DFT results

1. MgHg3Se4 [Pc], -1% uniaxial strain along [001]: HSE06 calculated electronic band gap 0.61 eV
2. ScRhSnAl4 intermetallic [P4/mmm], +1% biaxial strain in the (100) plane: rev-vdW-DF2 calculated electronic band gap 0.00 eV
3. B2Al3N3P2 [R3m]: MS0 calculated electronic band gap 0.00 eV
4. Ga2BAs3 [Cmc21]: HSE06 calculated electronic band gap 1.07 eV
5. Co2Pt intermetallic [Cmcm], -2.4% uniaxial strain along [100]: HSE06 calculated electronic band gap 0.00 eV
6. Ga5H9 [I4mm], at 0.5 GPa: GW (G0W0@PBEsol) calculated electronic band gap 3.95 eV
7. delafossite PdCoO2, +1% uniaxial strain along [0001]: r2SCAN+SOC calculated electronic band gap 0.00 eV [lab value: unstrained PdCoO2 (delafossite, R-3m): band gap = 0 eV (metallic, no gap)]
8. SnGe5SeTe5 [Cm], -3% uniaxial strain along [001]: mBJ calculated electronic band gap 0.38 eV
9. MgTi3Fe4 [R-3m]: GGA-PBEsol calculated electronic band gap 0.00 eV
10. CuAuSn intermetallic [I4/mmm], +3.6% uniaxial strain along [100]: HSE06 calculated electronic band gap 0.00 eV
11. Nb4TiC3 (niobium titanium carbide) [P63/mmc], at 4 GPa: GGA-PBEsol calculated electronic band gap 0.00 eV
12. CTe2 [P42/mnm]: r2SCAN+D3(BJ) calculated electronic band gap 1.26 eV
13. Hg4Sn4PNAs6 [P1]: PBEsol+D3(BJ) calculated electronic band gap 0.00 eV
14. NbOBr2 [C2]: r2SCAN+D3(BJ) calculated electronic band gap 1.09 eV
15. CrAsS4 [C2/m], started as C2/m (form 1): CAM-B3LYP calculated electronic band gap 4.15 eV
16. SnSTe [Cm]: r²SCAN calculated electronic band gap 0.00 eV